| Formula | Space group | System | Theory | Remark | Magnetization M [μ_B/atom] | measured |
|---|---|---|---|---|---|---|
| Nb3CrC4 | Pm-3m | - | r²SCAN | - | 0.3 | - |
| Ni2GeO4 | Fd-3m | at 16 GPa | GGA-PBEsol | - | 0.6 | - |
| GaMnPt2 | P4/mmm | - | r²SCAN | not the ground state | 1.1 | - |
| Ag8Sc2TiZr | I4/mmm | - | PBEsol+SOC | - | 0.1 | - |
| NaLa2FeO6 | R-3 | - | GGA-PBEsol | - | 0.3 | - |
| CoO8S2Sr | C2/m | - | GGA-PBEsol | - | 0.2 | - |
| Heusler AlCo2Ta | - | -0.75% [110] uniaxial strain | GGA-PBEsol | - | 0.5 | unstrained AlCo2Ta (L2_1, Fm-3m): saturation moment per atom 0.375 μB |
| F3InV | Pm-3m | - | r²SCAN | - | 0.0 | - |
| Al2FeMn | P4/mmm | (100)-plane biaxial strain: +2%, cell clamped out of plane | HSE | - | 1.5 | unstrained Al2FeMn (alloy, Pm-3m): saturation moment per atom 0.44 μB (2 K, SQUID) |
| GaGeMn | P4/nmm | - | LDA | - | 0.7 | saturation moment per atom 0.5533 μB (4.2 K, saturation magnetization) |
| Cl6MnNaSc | P312 | - | TASK | - | 0.6 | - |
| TaVTi4Ga2 | I4/mmm | - | r²SCAN | - | 0.3 | - |
| BiEr2Te | R-3m | fixed Y2BiTe cell | PBEsol+SOC | - | 1.2 | - |
| BaNiP2V | I-4m2 | - | mTASK | - | 0.2 | - |
| CoCu2O4Pb | P4/mmm | - | GGA-PBEsol | - | 0.2 | - |
| ScNiF6 | R-3 | at 1.5 GPa | r²SCAN+rVV10 | - | 0.4 | - |
| Heusler AlCo2Nb | - | - | r²SCAN+rVV10 | - | 0.5 | saturation moment per atom 0.338 μB (L2_1) |
| AgPdTi2 | Fm-3m | fixed Sc2PdAg cell | r²SCAN | - | 0.7 | - |
| MnNaSb | P4/nmm | -1.5% [100] uniaxial strain | r²SCAN+rVV10 | - | 0.0 | - |
| FeInRh2 | Fm-3m | - | r²SCAN | - | 1.1 | - |
| paramontroseite vanadium(IV) oxide | - | [001], [100] shear strain component = +5.4% | r²SCAN+SOC | - | 0.3 | - |
| FeLaMnSi2 | I-4m2 | - | optB86b-vdW | - | 0.6 | - |
| CoGa2Ru | P4/mmm | fixed RuPtGa2 cell | r²SCAN+rVV10 | - | 0.1 | - |
| BaMn2PAs | I4mm | - | HSE | doubtful: it relaxed to a cell whose proportions differ from the given one's by over 8% | 2.0 | - |
| AsMnOSc | P4/nmm | - | GGA-PBEsol | - | 0.4 | - |
| CrInO2 | R-3m | under biaxial strain of +0.5% in the (11-20) plane | r²SCAN | - | 0.8 | - |
| Cu2NiSiO4 | P2/m | +1.6% uniaxial strain along [001], other dimensions held | r²SCAN | - | 0.2 | - |
| MnPtCu2 | I4/mmm | - | HSE | - | 1.1 | - |
| antiperovskite Mn3NZn | Pm-3m | - | r²SCAN | - | 2.1 | - |
| LaFeF6 | Fm-3m | +0.8% biaxial strain in the (110) plane | HSE | - | 0.6 | - |
| MnV2S4 | P-1 | - | PBEsol+SOC | not the ground state | 0.0 | - |
| VRuO4 | Cmmm | on the lattice of TaRuO4 | mBEEF | - | 0.5 | - |